Simulation summary

| Compound | Symmetry | Case | Method | Remark | Volume [Å³/atom] | observed |
|---|---|---|---|---|---|---|
| YSi2NbO8 | #82 | - | PBEsol | - | 10 | - |
| BaSrMgMoO6 | #216 | - | r2SCANh | - | 13 | - |
| ScMoN3 | #26 | - | HSE06 | - | 12 | - |
| CdMgS2 | P4/mmm | - | MS2 | - | 19 | - |
| In4BiSb3 | P-43m | +0.8% uniaxial strain along [001] | MACE-MPA-0 (machine-learned potential) | - | 37 | - |
| ordered In0.4Al0.6P | #119 | at 3 gigapascals | PET-MAD-S 1.6 (machine-learned potential) | - | 22 | - |
| ordered Sn0.125Si0.375Ge0.5 | #156 | at 1 gigapascals | HSE06 | - | 23 | - |
| bismuth oxyselenide (Bi2O2Se) | #139 | -1.5% (110) biaxial strain | r2SCAN | - | 18 | unstrained Bi2O2Se (I4/mmm): volume 18.49 Å³/atom (diffraction) |
| Au3Sn6BiSb2 | #12 | -1.5% [001] uniaxial strain | HISS | - | 26 | - |
| D022 tantalum trialuminide | - | - | HSE06 | - | 16 | volume 15.75 Å³/atom (293 K, diffraction) |
| corundum divanadium trioxide | - | - | PBEsol | - | 9 | volume 9.86 Å³/atom (diffraction) |
| AuAgSb4 | #10 | - | PBEsol | - | 24 | - |
| ordered Ba0.5Sr1.5MgAs2 | #8 | - | HISS | - | 30 | - |
| gallium(III) antimonide (GaSb) | - | +1.2% (111) biaxial strain | LDA | - | 29 | - |
| Hf2CS | R3m | - | PET-OMat-S (machine-learned potential) | - | 15 | - |
| ordered In0.25Al0.75As0.5Sb0.5 | #160 | - | HSE06 | - | 27 | - |
| ordered In0.8Ga0.2P0.4Sb0.6 | #160 | +2% (0001) biaxial strain | LDA | - | 30 | - |
| Ir2RhAl3 | #65 | - | PBEsol | - | 13 | - |
| W8NbMo | P-1 | - | HSE06 | - | 16 | - |
| orthorhombic magnesium silicon nitride | #33 | -1.2% [100] uniaxial strain | r2SCAN | - | 11 | - |
| KCaIrH6 | #216 | - | MACE-MPA-0 (machine-learned potential) | - | 12 | - |
| TaNb2V2 | #63 | - | HSE06 | doubtful: it relaxed to a cell whose proportions differ from the given one's by over 8% | 16 | - |
| YSc2InN4 | #25 | +2% (010) biaxial strain | r2SCAN | - | 13 | - |
| Zr2TiS3H3Br3 | Cm | - | rVV10 | - | 18 | - |
| CO2 | Pa-3 | - | LDA | - | 12 | volume 14.82 Å³/atom (150 K, diffraction) |
| B2 NiAl | Pm-3m | -2% uniaxial strain along [110] | r2SCAN | - | 12 | unstrained NiAl (Pm-3m): volume 11.96 Å³/atom (diffraction) |
| wurtzite Si0.5Ge0.5 | - | at 4 gigapascals | AM05 | - | 21 | - |
| ordered Mg0.25Cd0.75Se0.25Te0.75 | #156 | - | HSEsol | - | 32 | - |
| Sn2Si2Ge | R3m | -2.4% uniaxial strain along [0001] | PBEsol | - | 26 | - |
| TiSnO4 | #119 | +1.5% (001) biaxial strain | rigid-ion Morse (force field) | - | 12 | - |
| RbHgGaF6 | #149 | - | HISS+SOC | - | 18 | - |
| gold monosulfide (AuS) | #12 | -2.25% (100) biaxial strain | r2SCAN+D3(BJ) | - | 21 | - |